Calculated properties

C12H32CuLi2O18 [P1] by r²SCAN+rVV10 -> theoretical least direct gap 2.36 eV
Ca2HgBr6 [C2/m] by r²SCAN+rVV10 -> theoretical least direct gap 2.56 eV, theoretical band gap with spin-orbit coupling 2.29 eV
LuCrO4Cl [C2/m] by DFT-HSE06 -> theoretical least direct gap 2.72 eV, theoretical band gap with spin-orbit coupling 2.39 eV
LaCuO2 [P63/mmc] by DFT-HSE06 -> theoretical least direct gap 3.93 eV, theoretical band gap with spin-orbit coupling 3.76 eV
LiSr3MoO6 [C2/c] by DFT-HSE06 -> theoretical least direct gap 1.54 eV
BaCoP [P21/c] by DFT-r2SCAN -> theoretical least direct gap 0.11 eV
NaNbF5 [C2/c] by DFT-HSE06 -> theoretical least direct gap 2.17 eV
Li4Ca3Si2N6 [C2/m] by GW (G0W0 from r²SCAN) -> theoretical least direct gap 4.39 eV, quasiparticle weight at valence top 0.78, quasiparticle weight at conduction bottom 0.82
CmVS3 [Pnma] by DFT-HSE06 -> theoretical least direct gap 0.86 eV, theoretical band gap with spin-orbit coupling 0.84 eV
KAg2PtF8 [P-1] by DFT-HSE06 -> theoretical least direct gap 1.36 eV, theoretical band gap with spin-orbit coupling 1.31 eV
TlInO3 [R-3] by DFT-HSE06 -> theoretical least direct gap 1.23 eV, theoretical band gap with spin-orbit coupling 1.21 eV, theoretical least direct gap with spin-orbit coupling 1.21 eV
BiMn3(BO3)4 [C2] by DFT-HSE06 -> theoretical least direct gap 2.93 eV, theoretical band gap with spin-orbit coupling 2.84 eV
Tm2Te3 [Fddd] by DFT-HSE06 (remark: 4f levels left out) -> theoretical least direct gap 1.09 eV, theoretical band gap with spin-orbit coupling 0.76 eV, theoretical least direct gap with spin-orbit coupling 0.76 eV
C13H10BrN3O3 [P-1] by DFT-HSE06 -> theoretical least direct gap 3.72 eV, theoretical band gap with spin-orbit coupling 3.62 eV
HgAsP [R3m] by DFT-HSE06 -> theoretical least direct gap 1.57 eV, theoretical band gap with spin-orbit coupling 0.79 eV, theoretical least direct gap with spin-orbit coupling 1.49 eV
Fr3RhF6 [Fm-3m] by DFT-HSE06 -> theoretical least direct gap 4.68 eV, theoretical band gap with spin-orbit coupling 4.55 eV, theoretical least direct gap with spin-orbit coupling 4.55 eV
SrSi2O5 [Cmce] by DFT-HSE06 -> theoretical least direct gap 6.23 eV, theoretical band gap with spin-orbit coupling 6.23 eV
Sr2CaTeO6 [P21/c] by DFT-HSE06 -> theoretical least direct gap 5.48 eV, theoretical band gap with spin-orbit coupling 5.39 eV, theoretical least direct gap with spin-orbit coupling 5.48 eV [experiment: band gap = 3.75 eV (monoclinic double perovskite, ceramic, UV-vis diffuse reflectance)]
Ba2MgB6O12 [R-3] by DFT-HSE06 -> theoretical least direct gap 7.56 eV, theoretical band gap with spin-orbit coupling 7.19 eV [experiment: optical gap = 6.97 eV (single crystal, UV transmission cut-off)]
Sr6SnO8 [Fm-3m] by DFT-HSE06 -> theoretical least direct gap 4.05 eV, theoretical band gap with spin-orbit coupling 3.96 eV, theoretical least direct gap with spin-orbit coupling 4.02 eV
LiTlPdO4 [Imma] by DFT-HSE06 -> theoretical least direct gap 2.85 eV, theoretical band gap with spin-orbit coupling 2.40 eV, theoretical least direct gap with spin-orbit coupling 2.84 eV
FeInF6 [P-31c] by DFT-HSE06 -> theoretical least direct gap 5.39 eV
ordered GeTe0.2Se0.8 [C2/m] by GW (G0W0 from HSE06) -> theoretical least direct gap 0.45 eV, quasiparticle weight at valence top 0.77, quasiparticle weight at conduction bottom 0.78, theoretical band gap with spin-orbit coupling 0.37 eV, theoretical least direct gap with spin-orbit coupling 0.40 eV
CsAcGeS4 [P21/m] by r²SCAN+rVV10 -> theoretical least direct gap 3.00 eV, theoretical band gap with spin-orbit coupling 2.88 eV
BaGeTeO6 [P-31c] by DFT-HSE06 -> theoretical least direct gap 5.17 eV, theoretical band gap with spin-orbit coupling 5.05 eV, theoretical least direct gap with spin-orbit coupling 5.15 eV
LiFeSi2O6 [C2/c] by DFT-HSE06 -> theoretical least direct gap 4.05 eV
CoPdO4 [P21/c] by DFT-HSE06 -> theoretical least direct gap 1.13 eV
BaGa2O4 [C2] by DFT-r2SCAN -> theoretical least direct gap 3.68 eV
K2LiAgCl4 [Imma] by r²SCAN+rVV10 -> theoretical least direct gap 3.73 eV
GdCoO3 [Pnma] by DFT-HSE06 -> theoretical least direct gap 3.09 eV
Mg2ZnSeS2 [Cmc21] by DFT-HSE06 -> theoretical least direct gap 3.81 eV, theoretical band gap with spin-orbit coupling 3.75 eV
RaCuSF [P4/nmm] by DFT-HSE06 -> theoretical least direct gap 2.65 eV, theoretical band gap with spin-orbit coupling 2.63 eV, theoretical least direct gap with spin-orbit coupling 2.63 eV